DFT results

DFT-r2SCAN predicts that SrCa3Pt in I4mm has an average volume per atom of 38.2 Å3/atom.
r2SCAN+rVV10 predicts that Tl-1212 TlSr2CaCu2O7 has an average volume per atom of 12.9 Å3/atom.
In the lab, NaAuTe (P63/mmc) shows a volume of 25.54 Å³/atom (diffraction). r2SCAN+rVV10 gives NaAuTe in Cmcm an average volume per atom of 28.1 Å3/atom.
DFT-r2SCAN gives TaNbO5 in I4/mmm an average volume per atom of 14.2 Å3/atom.
In the lab, RbBF4 (Pnma) shows a volume of 15.61 Å³/atom (diffraction). r2SCAN+rVV10 gives RbBF4 in F-43m an average volume per atom of 15.9 Å3/atom.
DFT-PBEsol gives CaTi2Al14Si6 in Fd-3m an average volume per atom of 16.0 Å3/atom.
r2SCAN+rVV10 predicts that Zn2I3Cl in P2221 has an average volume per atom of 33.5 Å3/atom.
r2SCAN+rVV10 gives Sn3TeI2Br2 in P-3m1 an average volume per atom of 35.8 Å3/atom.
r2SCAN+rVV10 gives KSbCl2F2 in C2/c an average volume per atom of 25.8 Å3/atom.
r2SCAN+rVV10 predicts that KTaSeF4 in Cc has an average volume per atom of 20.1 Å3/atom.
DFT-r2SCAN predicts that Tl2Si2O7 in C2/m has an average volume per atom of 12.8 Å3/atom.
Experiment gives ZnGeN2 (Pna21) a volume of 11.40 Å³/atom (diffraction). DFT-r2SCAN predicts that ZnGeN2 in Pmc21 has an average volume per atom of 11.3 Å3/atom.
DFT-r2SCAN predicts that VMoH3 in P4/nmm has an average volume per atom of 7.7 Å3/atom.
DFT-PBE gives BaAu2GeSe4 in I222 an average volume per atom of 29.2 Å3/atom.
DFT-r2SCAN gives LiSc2Be8P8 in C2/m an average volume per atom of 14.7 Å3/atom.
DFT-r2SCAN predicts that LaIrH3 in Cmcm (non-spin-polarized) has an average volume per atom of 11.7 Å3/atom.